Calculated properties

crystal  space group  case  theory  remark  result  observed
1T-LiTiS2  P-3m1  (10-10) surface, 11.7 Å film  PBE  -  E$_{vac}$ − E$_{F}$ 4.5 eV  -
rock-salt MgO  -  neutral O-site vacancy, 32-site supercell, μ_O at the O-rich limit  SevenNet-0 (machine-learned potential)  doubtful: it includes the strain energy of another functional's geometry  E$_{form}$ 7.3 eV  -
Sn3Si5  R3  -  SevenNet-0 (machine-learned potential)  -  isotropic shear modulus μ (Hill approximation) 11.58 GPa; polycrystalline Young's modulus (Hill) 32.13 GPa; C11 59.31 GPa; C12 37.47 GPa; C13 41.14 GPa; C33 74.05 GPa  -
Si$_{8}$C$_{7}$Ge  Pm  Ga on the Si site (site 1 of 8), substituted fraction x = 1/16  LDA  doubtful: it includes the strain energy of another functional's geometry  substitutional energy -0.1 eV  -
Pb$_{2}$HfTiO$_{6}$  I4/m  -  PBEsol  doubtful  reciprocal of the direction-averaged inverse hole effective mass 0.665 m_0  -
Zn$_{7}$S$_{2}$Se$_{2}$Te$_{3}$  P1  neutral Se-site vacancy (site 2 of 2), 28-atom supercell  HSE06  -  calculated width of the largest electronic gap close to E$_{F}$ 2.096 eV; calculated highest occupied to lowest unoccupied eigenvalue gap 2.096 eV  -
schafarzikite-type ZnSb$_{2}$O$_{4}$  -  Cd on the Zn site, substituted fraction x = 1/4  PBE  -  substitutional energy 0.8 eV  -
SnSi$_{4}$C$_{5}$  R3m  -  HSE06@PBE  -  calculated width of the largest electronic gap close to E$_{F}$ 1.621 eV; calculated highest occupied to lowest unoccupied eigenvalue gap 1.621 eV  -
Ba2SeS  P4/mmm  -  PET-OMat-S (machine-learned potential)  -  incompressibility 37 GPa  -
MoAl$_{5}$  R-3c  Ga on the Al site (next to 9 Al and 3 Mo), 3.33% Ga doping  PBE  -  average DOS within approximately ±0.4 eV of the Fermi level 0.252 states/eV per atom  -
CdS  -  (110) film, about 10 Å thick  HSE06@PBE  -  electron affinity (EA) 4.1 eV  -
(10-10)-oriented 6H-ZnS surface  P6$_{3}$mc  11.1 Å thick film  PBE0@PBE  -  electron affinity (EA) 3.5 eV  ZnS (cubic, F-43m): electron affinity 3.9 eV (298 K)
rhombohedral KNbO$_{3}$  R3m  -  SevenNet-l3i5 (machine-learned potential)  -  E$_{form}$ -2.4 eV per atom  KNbO3 (orthorhombic perovskite, Amm2): formation enthalpy -1336 kJ/mol (powder, 298 K, oxide melt solution calorimetry with thermochemical cycle)
Sb4SSeTe4  Pm, No. 6  nanosheet, layer count 2  HSE06@PBE  -  calculated band-gap energy 0.7 eV  -
MoVS$_{4}$  P-6m2  neutral S-site vacancy (next to 3 Mo), 24-atom cell, chemical potentials of the pure elements  PBE+D3(BJ)  -  E$_{form}$ 3.3 eV  -
GeSiO4  P21/c  (001) surface, 9.4 Å film  PBE  doubtful: it includes the strain energy of another functional's geometry  surface formation energy 1.4 J/m^2  -
(100)-oriented Sc$_{2}$O$_{3}$ surface  C2/m  16.9 Å thick film  PBEsol  -  electron affinity (EA) 2.8 eV  -
Li$_{4}$NH  C2/c  O on the N site, substituted fraction x = 1/4  PBE  -  net magnetic moment of the simulation cell (spin only) 0.956 Bohr magnetons; maximum site-projected spin moment 0.021 Bohr magnetons  -
(010)-oriented Fe$_{2}$Co surface  Fmmm  6.0 Å thick film  PBEsol  -  surface formation energy 2.7 J/m^2  -
ScAl3N4  Pm-3m  -  revTPSS  doubtful: it includes the strain energy of another functional's geometry  E$_{form}$ -1.3 eV per atom  -
ScCu$_{2}$InO$_{4}$  P-3m1  neutral Cu antisite on the In site, 32-atom simulation cell, -1% equibiaxial strain parallel to (0001)  LDA  -  net magnetic moment of the simulation cell (spin only) 0.000 Bohr magnetons; maximum site-projected spin moment 0.000 Bohr magnetons  -
LaRu$_{3}$B$_{2}$  P6/mmm  -  PET-MAD-S 1.6 (machine-learned potential)  -  C44 82.49 GPa; Poisson's ratio (Hill) 0.300; longitudinal wave velocity of the polycrystalline aggregate 5.639 km/s; polycrystalline transverse sound velocity 3.014 km/s; Debye characteristic temperature from elastic data 419.4 K  -
Mg2Si  -  (111) film, about 15 Å thick, with Be for the outermost Mg  AM05  -  electron affinity (EA) 4.5 eV  -
(100)-oriented W$_{3}$GeSi$_{5}$ surface  Fmm2  6.8 Å thick film  PBE  -  E$_{vac}$ − E$_{F}$ 4.3 eV  -
CrMnAlSb  P21  (001) surface, 9.9 Å film  PBEsol  -  E$_{vac}$ − E$_{F}$ 4.2 eV  -
MoSi4C5  P3m1  neutral C vacancy (site 4 of 5), 40-atom cell  PBE  doubtful: the average over energy may be far from the value at the Fermi level itself, and can even change the other way  average DOS within approximately ±0.4 eV of the Fermi level 0.261 states/eV per atom  -
orthorhombic PtSi  Pnma  -  PBEsol  -  E$_{form}$ -0.7 eV per atom  formation enthalpy -120 kJ/mol (298.15 K)
CoNi4Si10  Immm  neutral Ni vacancy (site 1 of 2), 30-atom cell  PBE  -  average DOS within approximately ±0.4 eV of the Fermi level 0.278 states/eV per atom  -
(10-10)-oriented GaSc$_{2}$N$_{3}$ surface  P-3m1  8.2 Å thick film  PW91  -  electron affinity (EA) 3.5 eV  -
β-Na$_{3}$SbS$_{4}$  -  -  AM05  -  average electronic part of the relative permittivity 4.735; static refractive index n(0) averaged over directions 2.176; birefringence Δn (n$_{e}$ − n$_{o}$) 0.000  -
γ-GaSe  R3m  sheet, 4 layers  PBE+D3(BJ)  -  mean nearest-neighbor separation 2.467 Å; out-of-plane distance between the outermost atoms 28.64 Å; average layer spacing d$_{avg}$ 7.936 Å  -
ZnAl$_{3}$C$_{3}$  R3m  Cd on the Zn site, 14.3% Cd doping  RPBE  doubtful  average DOS within approximately ±0.4 eV of the Fermi level 0.391 states/eV per atom  -